Calculated properties

1. RhPtCu4 [P4/mmm]: r2SCAN lattice constant a 2.729 Å, lattice constant c 10.11 Å, density 12.17 g/cm³, mean distance to the nearest neighbour 2.522 Å
2. Co4PtNi [P6/mmm], pressurized to 6 GPa: r2SCAN lattice constant a 4.007 Å, lattice constant c 4.945 Å, density 11.82 g/cm³, mean distance to the nearest neighbour 2.367 Å, shortest distance from Co to its first shell of neighbours 2.314 Å, longest distance from Co to its first shell of neighbours 2.647 Å
3. MgCa2F6 [P-31m], +1.5% uniaxial deformation along [0001]: r2SCAN lattice constant a 5.599 Å, lattice constant c 4.471 Å, density 2.988 g/cm³, mean distance to the nearest neighbour 2.084 Å, shortest distance from F to its first shell of neighbours 2.035 Å, longest distance from F to its first shell of neighbours 2.256 Å
4. PtSnSeS2 [C2/m], biaxially strained by -2.25% in the (010) plane: r²SCAN+rVV10 lattice constant a 14.75 Å, lattice constant b 3.663 Å, lattice constant c 9.375 Å, density 6.422 g/cm³, mean distance to the nearest neighbour 2.388 Å, shortest distance from S to its first shell of neighbours 2.344 Å
5. AlSiP [P3m1], -3% uniaxial deformation along [0001]: r2SCAN lattice constant a 3.883 Å, lattice constant c 9.234 Å, density 2.370 g/cm³, mean distance to the nearest neighbour 2.312 Å, shortest distance from Al to its first shell of neighbours 2.314 Å, longest distance from Al to its first shell of neighbours 2.425 Å
6. α-PbO2: r2SCAN lattice constant a 5.045 Å, lattice constant b 5.949 Å, lattice constant c 5.478 Å, density 9.664 g/cm³, mean distance to the nearest neighbour 2.137 Å, mean distance from O to its 3 nearest neighbours 2.183 Å; vs lab value: a = 4.948, b = 5.951, c = 5.497 Å (diffraction, on the paper's own axes), density 9.867 g/cm³ (scrutinyite, X-ray density)
7. 3R-NbSe2, biaxially strained by -0.5% in the (0001) plane: r²SCAN+D3(BJ) lattice constant a 3.441 Å, lattice constant c 19.19 Å, density 6.350 g/cm³, mean distance to the nearest neighbour 2.593 Å, shortest distance from Nb to its first shell of neighbours 2.591 Å, longest distance from Nb to its first shell of neighbours 2.596 Å; vs lab value: unstrained NbSe2 (2H, P63/mmc): density 6.3 g/cm³; unstrained NbSe2 (3R, R3m): a = 3.45, c = 18.88 Å (phase reported at Nb excess x about 0.11)
8. Pb4CdS3Se2 [I4mm], biaxially strained by +0.75% in the (110) plane: HSE06 lattice constant a 4.247 Å, lattice constant c 29.95 Å, density 7.348 g/cm³, mean distance to the nearest neighbour 2.804 Å, shortest distance from Se to its first shell of neighbours 2.793 Å, longest distance from Se to its first shell of neighbours 3.363 Å
9. TiCu3 [Pm-3m]: r2SCAN lattice constant a 3.741 Å, density 7.566 g/cm³, mean distance to the nearest neighbour 2.645 Å, mean distance from Cu to its 12 nearest neighbours 2.645 Å
10. Ni3Cu [P4/mmm]: r2SCAN lattice constant a 2.474 Å, lattice constant c 7.000 Å, density 9.285 g/cm³, mean distance to the nearest neighbour 2.449 Å
11. MoRh3Al2 [P4/mmm]: r2SCAN lattice constant a 2.868 Å, lattice constant c 9.938 Å, density 9.318 g/cm³, mean distance to the nearest neighbour 2.585 Å
12. Al4P3As [P-4m2]: r2SCAN lattice constant a 3.905 Å, lattice constant c 11.04 Å, density 2.719 g/cm³, mean distance to the nearest neighbour 2.384 Å, shortest distance from P to its first shell of neighbours 2.377 Å, longest distance from P to its first shell of neighbours 2.378 Å
13. Rh5Sn [Cmmm]: r2SCAN lattice constant a 3.873 Å, lattice constant b 11.64 Å, lattice constant c 3.895 Å, density 11.98 g/cm³, mean distance to the nearest neighbour 2.694 Å, mean distance from Sn to its 12 nearest neighbours 2.768 Å
14. CuC4N2H4Cl2 [C2/m], at 6 GPa: r²SCAN+D3(BJ) lattice constant a 11.19 Å, lattice constant b 6.699 Å, lattice constant c 3.399 Å, density 2.829 g/cm³, mean distance to the nearest neighbour 1.366 Å, shortest distance from N to its first shell of neighbours 1.331 Å; vs lab value: CuC4N2H4Cl2 (C2/m): a = 11.971, b = 6.849, c = 3.701 Å (single crystal, single-crystal X-ray diffraction, on the paper's own axes)
15. ZrSn2S6 [C2/m]: rVV10 lattice constant a 13.28 Å, lattice constant b 3.719 Å, lattice constant c 8.859 Å, density 4.066 g/cm³, mean distance to the nearest neighbour 2.601 Å, β of the conventional cell 103.5 °
16. In2BP3 [I-4m2], biaxially strained by -1.2% in the (001) plane: PBEsol lattice constant a 3.701 Å, lattice constant c 17.32 Å, density 4.667 g/cm³, mean distance to the nearest neighbour 2.291 Å, shortest distance from B to its first shell of neighbours 2.114 Å, longest distance from B to its first shell of neighbours 2.114 Å